Simulation summary

(101)-oriented tetragonal K2SCl4Br2 surface [I4/m], 5.7 Å film / HSEsol / electron affinity (EA): 3.94 eV
(110)-oriented orthorhombic Ag2HgGeSe2Te2 surface [Fmm2], 15.3 Å film / r2SCAN / ionisation energy: 5.34 eV
Nb4ZnSi [P4/mcc] / PBEsol / heat of formation: -0.33 eV per atom
beta-Lu2Si2O7, scandium-on-lutetium substitution, 10% Sc / r2SCAN0+SOC / computed max. energy gap near EF: 7.593 eV / computed HOMO-LUMO energy gap ΔEHL: 7.593 eV [measured: undoped Lu2Si2O7 (C2/m): optical gap 7.15 eV (10 K, exciton peak in synchrotron VUV luminescence excitation)]
triclinic CsRb3Li4Si2O8 [P1] / r2SCAN / me*: 0.47 m₀
(110)-oriented orthorhombic Y2AgSe surface [Cmcm], 11.7 Å film / HSE06 / DOS near EF (about ±0.2 eV): 0.541 states/eV per atom
rhombohedral Sc4Rh2Ga [R-3m] / PET-MAD-S 1.6 (machine-learned potential) / incompressibility: 99 GPa
(100)-oriented tetragonal MgLaPd2Al surface [P4/nmm], 12.8 Å film / MVS / work function: 3.47 eV
SnGe2Si4 [C2], Al substituting for Si (site 2 of 8), 1 in 16 / r2SCAN / lattice parameter along the a axis: 5.665 Å / b: 40.13 Å / lattice parameter c: 4.011 Å / mean distance between the dopant and its 4 nearest neighbours: 2.465 Å / relative change in mean atomic volume: 0.834 %
monoclinic WMo3ReS10 [Cm] / r2SCAN+D3(BJ)-ATM / heat of formation: -0.92 eV per atom
B11 TiAg [P4/nmm], Zr substituting for Ti, 1 in 16 / AM05 / DOS near EF (about ±0.4 eV): 0.590 states/eV per atom
cubic CaAg4Sb [F-43m] / r2SCAN / volume per atom: 21.0 Å3/atom